{"formula": "C6H4ClN3", "sg": "Fdd2", "experimental value": "volume 11.94 Å³/atom (293 K, diffraction)", "xc": "r2SCAN+D3(BJ)", "average volume per atom [Å³/atom]": 11.3}
{"formula": "Ti-Ru-Ni-Bi compound Ti2RuNiBi2", "sg": "I-42d", "xc": "HSE06", "average volume per atom [Å³/atom]": 19.0}
{"formula": "OsTlBr6", "sg": "R-3m", "xc": "SevenNet-0 (machine-learned potential)", "remark": "doubtful: it relaxed to a cell whose proportions differ from the given one's by over 8%", "average volume per atom [Å³/atom]": 35.3}
{"formula": "Rh-Al compound Rh2Al3", "sg": "P-3m1", "xc": "AM05", "average volume per atom [Å³/atom]": 15.3}
{"formula": "pyrite N2Pt", "case": "biaxially strained by -1% in the (111) plane", "xc": "PET-MAD-S 1.6 (machine-learned potential)", "average volume per atom [Å³/atom]": 9.3}
{"formula": "La2ScTe", "sg": "Cmme", "xc": "HSE06", "average volume per atom [Å³/atom]": 33.9}
{"formula": "AgBaNaS4Sn", "sg": "I-4", "xc": "SCAN+rVV10", "average volume per atom [Å³/atom]": 25.2}
{"formula": "titanium vanadium chromium nitride (Ti3VCrN5)", "sg": "R3m", "case": "biaxially strained by +2% in the (0001) plane", "xc": "r2SCAN", "remark": "doubtful", "average volume per atom [Å³/atom]": 9.5}
{"formula": "ordered InSb0.2As0.8", "sg": "I4/mmm", "xc": "PET-OMat-S (machine-learned potential)", "average volume per atom [Å³/atom]": 24.9}
{"formula": "V-Re compound V3Re4", "sg": "R-3", "xc": "PBEsol", "average volume per atom [Å³/atom]": 13.8}
{"formula": "ordered Zr0.5Ti0.5Co", "sg": "Fm-3m", "case": "biaxially strained by -2.4% in the (111) plane", "xc": "PBEsol", "average volume per atom [Å³/atom]": 14.0}
{"formula": "Ti-Mo-Rh compound Ti4MoRh3", "sg": "P4/mmm", "xc": "PBEsol", "average volume per atom [Å³/atom]": 14.6}
{"formula": "BiNi2GaO6", "sg": "R3", "case": "-2.4% biaxial strain in the (11-20) plane", "xc": "PBEsol", "average volume per atom [Å³/atom]": 10.2}
{"formula": "LaO2ScSe", "sg": "Cmcm", "xc": "HSE06", "average volume per atom [Å³/atom]": 18.0}
{"formula": "HgZn4S2Te3", "sg": "R3m", "xc": "BEEF-vdW", "average volume per atom [Å³/atom]": 27.6}
{"formula": "Hg3Ni4Si", "sg": "P4/mmm", "case": "at 9 GPa", "xc": "PBEsol", "average volume per atom [Å³/atom]": 13.2}
{"formula": "calcium copper hafnium sulfide (CaCu2HfS4)", "sg": "I222", "case": "3 GPa", "xc": "PET-OMat-S (machine-learned potential)", "average volume per atom [Å³/atom]": 19.5}
{"formula": "ruthenium aluminum phosphide (Ru6Al5P)", "sg": "Immm", "xc": "r2SCAN", "average volume per atom [Å³/atom]": 13.0}
{"formula": "Mn-Ag-Pt compound MnAg6Pt2", "sg": "Immm", "case": "alternating spin-up and spin-down (110) planes", "xc": "PBEsol", "average volume per atom [Å³/atom]": 15.9}
{"formula": "Sr2NiCuP2", "sg": "P-6m2", "xc": "HSE06", "average volume per atom [Å³/atom]": 20.3}
{"formula": "Ni-Mn-Ga compound Ni2MnGa", "sg": "I4/mmm", "xc": "CHGNet 0.3.0 (machine-learned potential)", "average volume per atom [Å³/atom]": 12.2}
{"formula": "LuV2", "sg": "P6/mmm", "xc": "PBEsol", "average volume per atom [Å³/atom]": 17.2}
{"formula": "C3Sb2Ta5", "sg": "R-3m", "xc": "HSE12s", "average volume per atom [Å³/atom]": 14.6}
{"formula": "ClNdS", "sg": "P4/nmm", "xc": "PBEsol", "average volume per atom [Å³/atom]": 21.5}
{"formula": "rubidium rhenium oxide (Rb3ReO4)", "sg": "Imm2", "case": "uniaxial strain ε = +2.4% along [001]", "xc": "MACE-MPA-0+D3(BJ) (machine-learned potential)", "remark": "doubtful: it relaxed to a cell whose proportions differ from the given one's by over 8%", "average volume per atom [Å³/atom]": 22.5}
{"formula": "corundum-type Mg4O9Ta2", "case": "biaxially strained by -1% in the (11-20) plane", "experimental value": "unstrained Mg4O9Ta2 (P-3c1): volume 10.82 Å³/atom (diffraction)", "xc": "PBEsol", "average volume per atom [Å³/atom]": 10.6}
{"formula": "Bi3Se4", "sg": "R-3m", "case": "-3% biaxial strain in the (0001) plane", "experimental value": "unstrained Bi3Se4 (R-3m): volume 29.67 Å³/atom (diffraction)", "xc": "rev-vdW-DF2", "average volume per atom [Å³/atom]": 28.8}
{"formula": "lithium tin hydride (LiSnH)", "sg": "P2_1/m", "xc": "PBEsol", "average volume per atom [Å³/atom]": 16.2}
{"formula": "lanthanum yttrium indium sulfide (La2YIn3S6)", "sg": "C2/m", "case": "biaxially strained by +2.25% in the (010) plane", "xc": "PBEsol", "average volume per atom [Å³/atom]": 27.3}
{"formula": "manganese sulfide (MnS2)", "sg": "P6_3mc", "case": "ferromagnetic alignment", "experimental value": "MnS2 (Pa-3): volume 18.76 Å³/atom (diffraction)", "xc": "rev-vdW-DF2", "average volume per atom [Å³/atom]": 17.4}
{"formula": "RbZnSeH", "sg": "R-3m", "xc": "r2SCAN", "average volume per atom [Å³/atom]": 23.2}
{"formula": "sodium holmium oxide (NaHoO2)", "sg": "R-3m", "xc": "SevenNet-0 (machine-learned potential)", "average volume per atom [Å³/atom]": 14.1}